Calculated properties

monoclinic Bi2O2Se in C2/c, No. 15
functional: r2SCAN+rVV10 shifted to the HSE06 gap
long-wavelength index of refraction: 3.13
ε_∞: 9.80
optical constant n at 589 nm: 3.80
birefringence Δn at long wavelengths: 0.399
birefringence Δn at 589 nm: 0.602
direct absorption edge (α = 1 μm⁻¹): 1.92 eV
experiment: Bi2O2Se (I4/mmm): electronic permittivity = 13.3 (single crystal, in the basal plane, infrared reflectivity fit)

Co3Mn3V2O16 in P1
functional: r2SCAN+U
formation energy relative to the convex hull: 97 meV/atom
theoretical density: 4.85 g/cm³